Computed values

According to PBEsol, rutile tungsten dioxide has a cell volume per atom of 11.0 Å³ per atom. Measurements on WO2 (P21/c) find a volume of 11.09 Å³/atom (diffraction).
At the PBEsol level, Ca1 Hf2 O6 Sr1 (Fm-3m) shows a cell volume per atom of 13.6 Å³ per atom.